Calculated properties

DFT-HSE06 gives the (010) surface of BaMnF4 in Cmc21 (22.6 Å film) (remark: not the ground state; doubtful: two programs disagree under PBEsol) a computed band gap of 4.31 eV.
DFT-PBEsol predicts that NaLi2Rh3S6 in R-3 has a longitudinal speed of sound in a polycrystal of 5.201 km/s, a transverse speed of sound in a polycrystal of 2.859 km/s and an elastic Debye temperature of 374.9 K.
DFT-r2SCAN predicts that BaMg₆AgAu₃ in No. 38 has a formation energy of -0.49 eV/atom.
DFT (LDA) predicts that Pd2NiTe6 in P-31m has a density of states within about 0.4 eV of the Fermi level of 0.507 states/eV per atom.
TM predicts that the (10-10) surface of Mg3IrCu2 in P-3m1 (11.4 Å film) (remark: doubtful: it includes the strain energy of another functional's geometry) has a surface energy of 1.78 J/m2.
DFT-PBEsol predicts that Be substituting for Si in BaSi2 in P4332 (12.5% Be) (remark: doubtful) has a net spin moment of the cell of 0.156 μB and a largest spin moment on one atom of 0.028 μB.
DFT-PBEsol gives the point defect Ru_Rh in RhPtGe₂ in No. 31 (1 in 8) a density of states within about 0.4 eV of the Fermi level of 0.248 states/eV per atom.
HISS+SOC gives the (100) surface of Cd4ZnS4Se in Imm2 (8.1 Å film) a computed band gap of 2.85 eV.
DFT-r2SCAN gives Zr₄C₂SbS in No. 187 a volume of 16.8 Å³/atom.
DFT-PBEsol gives the neutral point defect Al_Ge in Ni₄AlGe in No. 26 (24-atom cell, from the pure elements) a formation energy of -0.41 eV.
BEEF-vdW predicts that the point defect Fe_Zn (site 2 of 4) in CdZn₂O₃ in No. 6 (1 in 8) (remark: doubtful: the moment doesn't fit the electron count, so bands are partly filled on this k-mesh) has a computed gap between filled and empty levels of 0.000 eV.
DFT-PBEsol gives Cu₄C₄N₄SeS₃ in No. 8 an energy of mixing from CuCNS and CuCNSe in the P63mc structure of 2.696 meV/atom and a hole mass (harmonic mean over directions) of 0.664 m_e.
DFT-r2SCAN gives the (11-20) face of BaZnOS in No. 156 (8.0 Å film) an electron affinity of 1.56 eV.
DFT-r2SCAN predicts that the (1 1 0) face of ordered Sr₀.₅Ca₁.₅Zn in No. 123 (10.5 Å film) has a surface energy of 0.55 J/m2.
DFT-PBEsol gives the point defect Na_Mo in layered hexagonal MgMoN₂ (1 in 8) a computed gap between filled and empty levels of 0.000 eV.
r2SCAN+D3(BJ) gives the point defect As_Te (site 3 of 3) in Cd₄ZnSe₂Te₃ in No. 5 (1 in 9) (remark: doubtful: it includes the strain energy of another functional's geometry) a substitution energy of 1.55 eV.
revM06 predicts that Mo substituting for Bi in skippenite (Bi2Se2Te) in R-3m (1 in 14) has a computed widest gap near the Fermi level of 2.675 eV, a computed gap between filled and empty levels of 2.675 eV, a net spin moment of the cell of 3 μB and a largest spin moment on one atom of 2.566 μB. As measured, undoped Bi2Se2Te (alloy, R-3m) has a band gap of 0.25 eV (ARPES at 10-80 K).
DFT-HSE06 predicts that the (1 0 0) face of ordered Sn₀.₂₅Ge₀.₇₅ in No. 5 (4.2 Å film, hydrogen-capped) has an electron affinity of 2.89 eV.
DFT-PBEsol gives Ta₄Nb₃ in No. 12 a density of states within about 0.4 eV of the Fermi level of 1.361 states/eV per atom.
PET-OMat-S (machine-learned potential) predicts that Ba6Ni2SiO7 in P1 (close pair) has an interaction energy of the pair (negative for attraction) of -3.141 eV.
rev-vdW-DF2 gives ordered GaSe₀.₁₂₅S₀.₈₇₅ in No. 8 a mean electron effective mass of 0.18 m_e.
DFT-PBEsol predicts that Ru₃Ir₃Co in No. 160 has a density of states within about 0.2 eV of the Fermi level of 1.000 states/eV per atom, a spin polarisation near the Fermi level of -9.39 % and a largest spin moment on one atom of 1.518 μB.
DFT (LDA) predicts that ZrO₂ in No. 12 (remark: doubtful: it includes the strain energy of another functional's geometry) has a formation energy of -3.66 eV/atom. As measured, ZrO2 (phase not stated) has a formation enthalpy of -1098.2 kJ/mol.
SevenNet-0 (machine-learned potential) predicts that HfZr₃Cr₂Mn₆ in No. 160 has a highest zone-centre vibration of the computed cell of 272.6 cm⁻¹ and an energy of mixing from Zr2CrMn3 and Hf2CrMn3 in the R-3m structure of -0.438 meV/atom.
GAM gives CsRbGeCl₃Br in No. 38 a formation energy of -1.49 eV/atom.
DFT-PBEsol predicts that the (1 0 0) face of SmAuBi₂ in No. 129 (4.6 Å film) has a surface energy of 0.55 J/m2.
HISS gives the neutral point defect V_Ir in CaFeIrP₂ in No. 119 (25-atom cell) a density of states within about 0.4 eV of the Fermi level of 0.245 states/eV per atom.
DFT-r2SCAN gives the point defect Ru_Mg in Mg₂SiO₄ in No. 227 (1 in 8) a computed widest gap near the Fermi level of 2.096 eV and a computed gap between filled and empty levels of 2.096 eV. In experiments on undoped Mg2SiO4 (forsterite, Pnma), the band gap is 8.7 eV (300 K, normal-incidence specular reflectance).
DFT-HSE06 gives Rb₄SbAsSn₂H₂ in No. 6 a volume of 33.8 Å³/atom.
DFT-PBEsol predicts that Cd substituting for Nb in L12 NbRu3 in Pm-3m (1 in 8) has a density of states within about 0.4 eV of the Fermi level of 1.148 states/eV per atom.
DFT-PBEsol predicts that the (1 1 0) face of AgIn₄ in No. 139 (4.6 Å film) (remark: doubtful) has a density of states within about 0.2 eV of the Fermi level of 0.547 states/eV per atom.
DFT-r2SCAN predicts that the neutral point defect In_Pd in HfPd₄In₃ in No. 139 (32-atom cell, from the pure elements) has a formation energy of 2.32 eV.